rutile TiO2 / PET-OMat-S+D3(BJ) (machine-learned potential) / average volume per atom 10.5 A^3/atom [measured: volume 10.40 Å³/atom (diffraction)]
cubic K2PbClF6 in No. 225, pressure: 2 GPa / r²SCAN / average volume per atom 19.8 A^3/atom
monoclinic Ca2Ag3Ga3 in No. 6, under biaxial strain of -1.5% in the (010) plane / GGA-PBE / average volume per atom 21.1 A^3/atom
Ru in Fm-3m / RPBE / average volume per atom 14.0 A^3/atom [measured: Ru (P63/mmc): volume 13.55 Å³/atom (diffraction)]
GaP / MACE-MPA-0+D3(BJ) (machine-learned potential) / average volume per atom 20.2 A^3/atom [measured: volume 20.24 Å³/atom (diffraction)]
lonsdaleite (C) in No. 194 / PBE+D3(BJ) / average volume per atom 5.6 A^3/atom [measured: volume 5.66 Å³/atom (diffraction)]
orthorhombic Hf4CN3 in No. 65, uniaxial [010] strain of +1.5% / PET-OMat-S (machine-learned potential) / average volume per atom 12.0 A^3/atom
tetragonal Ni7Au in No. 123, under biaxial strain of -4.5% in the (001) plane / SevenNet-l3i5 (machine-learned potential) / average volume per atom 11.3 A^3/atom
full-Heusler LiIrGa2, under biaxial strain of -1.5% in the (001) plane / SevenNet-0 (machine-learned potential) / average volume per atom 14.2 A^3/atom [measured: unstrained LiIrGa2 (Fm-3m): volume 13.53 Å³/atom (diffraction)]
rhombohedral Sc2O3 in No. 160 / MACE-MPA-0 (machine-learned potential) / average volume per atom 12.6 A^3/atom [measured: Sc2O3 (Ia-3): volume 11.92 Å³/atom (diffraction)]
Al3GaS6 in R3 / MACE-MPA-0 (machine-learned potential) / average volume per atom 17.9 A^3/atom
orthorhombic IrCo5 in No. 38, under biaxial strain of -1% in the (100) plane / SevenNet-l3i5 (machine-learned potential) / average volume per atom 11.5 A^3/atom